DFT results

According to r2SCAN, a sheet of Sb2Te3 (space group R-3m) (2 layers) has a computed band-gap energy of 0.53 eV. In the lab, bulk Sb2Te3 (R-3m) shows a band gap of 0.28 eV.
According to HSE06@PBE, a (100) film of ordered Ga0.5Al0.5N (about 10 Å thick ({11-20} on the underlying hexagonal axes), with Sb for the outermost Al) has a computed band-gap energy of 3.29 eV.
At the GW (G0W0@PBE) level, monoclinic KH2N (space group #11) shows a computed band-gap energy of 4.37 eV.
At the HSE06@PBE level, In2AlP3 (space group Imm2) shows a computed band-gap energy of 2.14 eV.
At the LDA level, the (10-11) face of As3P (space group #166) (21.7 Å film) shows a computed band-gap energy of 0.00 eV.
According to PBEsol, the (110) face of LiGe2N3 (space group #36) (9.6 Å film) has a computed band-gap energy of 2.44 eV. Experimentally, bulk LiGe2N3 (Cmc21) has a band gap of 4.16 eV.
According to LDA, the (110) face of YNbPd (space group #107) (11.4 Å film) has a computed band-gap energy of 0.00 eV.
At the HSE06@PBE level, the (110) face of ferroelectric sodium nitrite (12.1 Å film) shows a computed band-gap energy of 4.41 eV. In the lab, bulk NaNO2 (Imm2) shows an optical gap of 3.22 eV (77 K, optical absorption onset).